Calculated properties

formula & space group & method & remark & net magnetic moment [μB per atom] & experiment \\
\hline
CeRu2C2 & Fddd & r²SCAN & - & 0.00 & - \\
FeIn(BO3)2 & R-3 & r²SCAN+U & - & 0.00 & - \\
Ta3BSe & Cmcm & r²SCAN+rVV10 & - & 0.00 & - \\
Os2BeSi & Fm-3m & r²SCAN & - & 0.00 & - \\
Cu5Ga & Pmmn & r²SCAN & - & 0.00 & - \\
ZrMnP & Pnma & r²SCAN & the magnetic order is undecided & 0.70 & saturation moment per atom 0.6 μB (orthorhombic TiNiSi-type, 2 K, magnetometry) \\
Th2Hg & I4/mcm & PBE & - & 0.00 & - \\
CaPd2Si2 & I4/mmm & r²SCAN & - & 0.00 & - \\
TaOF3 & Cmcm & r²SCAN+rVV10 & - & 0.00 & - \\
RbLuSe2 & P63/mmc & r²SCAN+rVV10 & - & 0.00 & - \\
Ca2AgSi & C2/m & r²SCAN & - & 0.00 & - \\
KBaVO4 & Pnma & r²SCAN & - & 0.00 & - \\
chalcopyrite silver indium ditelluride & - & r²SCAN+rVV10 & - & 0.00 & - \\
Na2Lu8Au9 & I4/mmm & r²SCAN+rVV10 & - & 0.00 & - \\
V2ZnGaN & P3m1 & r²SCAN & - & 0.00 & - \\
SrNi2Si2 & I4/mmm & r²SCAN & - & 0.00 & - \\
B2 RuGa & Pm-3m & r²SCAN & - & 0.00 & - \\
YPd & Pm-3m & PBE & - & 0.00 & - \\
W2O5Cl2 & Fmm2 & r²SCAN+D4 & - & 0.00 & - \\
CuSiBSe4 & I-4 & r²SCAN & - & 0.00 & - \\
Zn6S5 & I-4m2 & r²SCAN & - & 0.00 & - \\
Sc2AlF9 & P-3m1 & r²SCAN & - & 0.00 & - \\
α-pentalithium aluminate & - & r²SCAN & - & 0.00 & - \\
NaNiP & P4/nmm & r²SCAN+rVV10 & - & 0.00 & - \\